DFT results

Within RPBE, TaSiC2 (space group P3m1, no. 156) (P3m1 ordering, 25% unlike pairs) is found to have a mean density of states in a window of roughly ±0.4 eV centred on EF of 0.253 states/eV per atom.
Within DFT-PBE, cubic perovskite VPbO3 (alternating spin-up and spin-down (110) planes) is found to have a theoretical band gap Eg of 0.00 eV.
Within DFT-PBE, In4Te2SeS (space group Cm) (-1.5% biaxial strain in the (100) plane) is found to have an a of 11.87 angstrom, a b of 6.871 angstrom, a cell parameter along the c axis of 8.226 angstrom, a density ρ of 5.597 g/cm3, a mean nearest-neighbor separation of 2.802 angstrom and a distance from selenium to the closest atom in its first coordination shell of 2.656 angstrom.
AlMn3C (space group Pm-3m, no. 221) was studied in DFT-PBE, where its net magnetic moment μ equals 0.78 μ_B/atom. As measured, it has a net moment of 0.72 μB/atom (extrapolated to 0 K, from the saturation magnetisation, on an induction-melted alloy).